vdW-DF-cx run on pyrite-type CoSe2 finished: volume = 16.0 Å³/atom; vs observed: volume 16.76 Å³/atom (diffraction)
r2SCANh run on TaTi2O2N3 (Cmcm) finished: volume = 11.8 Å³/atom
DFT (r2SCAN) run on CoB (Cmcm), treated as non-magnetic finished: volume = 7.6 Å³/atom; vs observed: CoB (Pnma): volume 7.86 Å³/atom (diffraction)
r2SCAN+rVV10 run on CoMg2Se3 (R-3m) finished: volume = 19.3 Å³/atom
DFT (r2SCAN) run on Hf3Eu3Sb4 (P-31m) finished: volume = 29.6 Å³/atom
r2SCAN+U run on FeKF4 (Pnma) finished: volume = 15.1 Å³/atom; vs observed: FeKF4 (Pmn21): volume 15.11 Å³/atom (diffraction)
r2SCAN+rVV10 run on Mg3CaTe4 (R-3m) finished: volume = 27.4 Å³/atom
DFT (r2SCAN) run on Y2Ca3Sb4 (R3) finished: volume = 30.3 Å³/atom